DFT results

HgCdBr2I2 in No. 115, +1.5% biaxial strain in the (001) plane by PBE+D3(BJ) -> lowest optical phonon at the zone centre (negative if imaginary) 13.34 cm⁻¹
NiPt2CoGe4 in No. 6, +0.8% uniaxial strain along [100] by r²SCAN -> density of states within about 0.2 eV of the Fermi level 0.346 states/eV per atom, energy relative to the unstrained cell 0.433 meV/atom, uniaxial stress, positive in tension 1.175 GPa
GeHf5N8 in Pm by GGA-PBE -> density 8.190 g/cm³, mean distance to the nearest neighbour 2.009 Å, lattice constant a 8.108 Å, lattice constant b 3.504 Å, lattice constant c 8.596 Å, β of the conventional cell 116.6 °
Pb2ZrHfO6 in Cm, on the lattice of Pb2ZrTiO6 by mBJ -> mean electron effective mass 0.40 m_e
NbTaAg2O6 in No. 148 by GGA-PBEsol -> lattice constant a 5.469 Å, lattice constant c 13.82 Å, density 8.145 g/cm³, mean distance to the nearest neighbour 2.063 Å, shortest distance from Ag to its first shell of neighbours 2.353 Å, longest distance from Ag to its first shell of neighbours 2.353 Å
AgLiCl2 in No. 123 by GGA-PBEsol (remark: without LO-TO splitting) -> highest zone-center phonon frequency 210 cm-1
A15 PbV3, +1.6% uniaxial strain along [111] by SevenNet-0 (machine-learned potential) -> volume 15.9 Å³/atom; vs measured: unstrained PbV3 (Pm-3n): volume 15.04 Å³/atom (diffraction)
MoReS4, sheet by LDA -> work function 4.70 eV
zinc silicon nitride (ZnSiN2) in No. 160 by HSE -> calculated smallest direct gap 1.841 eV
anatase titania, +1% uniaxial strain along [110] by GGA-PBE -> lattice constant a 3.815 Å, lattice constant c 9.669 Å, density 3.771 g/cm³, mean distance to the nearest neighbour 1.952 Å, shortest distance from O to its first shell of neighbours 1.952 Å, longest distance from O to its first shell of neighbours 2.001 Å; vs measured: unstrained TiO2 (anatase, I41/amd): a = 3.785, c = 9.513 Å (powder, diffraction database), density 3.9 g/cm³ (theoretical density)
BiSn in No. 225 by LDA (remark: without LO-TO splitting) -> highest zone-center phonon frequency 83 cm-1
strontium aluminum niobate (Sr2AlNbO6) in No. 123, on the lattice of Sr2ScNbO6 by GGA-PBE (remark: doubtful) -> mean electron effective mass 0.41 m_e
Ta3As5 in Pmmm by GGA-PBE -> volume 17.3 Å³/atom
TiSnBa2O6 in No. 123, +3% uniaxial strain along [100], other dimensions held by GGA-PBE -> mean distance to the nearest neighbour 2.204 Å, shortest distance from Ti to its first shell of neighbours 1.967 Å, longest distance from Ti to its first shell of neighbours 2.121 Å
Y2Ga2AlInN6 in P1, -1.5% uniaxial strain along [001] by LDA -> calculated smallest direct gap 2.499 eV
SnSi3C2Ge2 in No. 156 by LDA -> density of states within about 0.2 eV of the Fermi level 0.189 states/eV per atom
rock-salt zinc sulphide by rSCAN (remark: doubtful: the gap is so narrow that the bands may be crossed or inverted) -> calculated band gap 0.12 eV; vs measured: ZnS (phase not stated): band gap 3.54 eV (298 K)
Zr2BiLiO6 in No. 12 by r²SCAN (remark: doubtful: it includes the strain energy of another functional's geometry) -> formation energy -2.72 eV/atom
AlB3N4 in No. 115, +3% biaxial strain in the (110) plane by GFN1-xTB (tight binding) -> volume 7.5 Å³/atom
Pb2SrSi2 in No. 164, on the lattice of SrAl2Si2 by GGA-PBEsol -> mean distance to the nearest neighbour 2.683 Å, mean distance from the Pb site to its 4 nearest neighbours 2.784 Å
BiSbTe3, two-dimensional (2D) nanosheet by r2SCAN+D4 (remark: doubtful) -> ionization energy 5.34 eV
GaInSeTe in No. 8, -1.5% biaxial strain in the (100) plane by PET-OMAD-S+D3(BJ) (machine-learned potential) -> energy relative to the unstrained cell 3.570 meV/atom, mean in-plane stress, positive in tension -1.386 GPa
Ca6Sb3Br2Cl in P31m, on the lattice of Ca6As3Br2Cl by r²SCAN -> calculated band gap 1.44 eV
Sr3Hf2SnO9 in P4/mmm by r²SCAN -> formation energy -3.31 eV/atom